| Crystal | Space group | Functional | Atomic volume [Å3/atom] | experimental value |
|---|---|---|---|---|
| Sr₂Ir | P3̄m1 | optB86b-vdW | 36.4 | - |
| LaY₁₅Au₁₆ | Fm3̄m | DFT-r2SCAN | 23.3 | - |
| Pt₅In | Cmmm | BEEF-vdW | 16.6 | - |
| La₃Tl | Pm3̄m | DFT-r2SCAN | 32.7 | volume 32.39 Å³/atom (diffraction) |
| Al2Hf5N3 | R-3m | r2SCAN+rVV10 | 14.7 | - |
| TbTiGe | I4/mmm | DFT-r2SCAN | 21.2 | TbTiGe (P4/nmm): volume 20.76 Å³/atom (diffraction) |
| YCo₄B | P6/mmm | revTPSS | 11.9 | volume 12.54 Å³/atom (diffraction) |
| nickeline (NiAs) | P63/mmc | DFT-r2SCAN | 14.1 | volume 14.07 Å³/atom (diffraction) |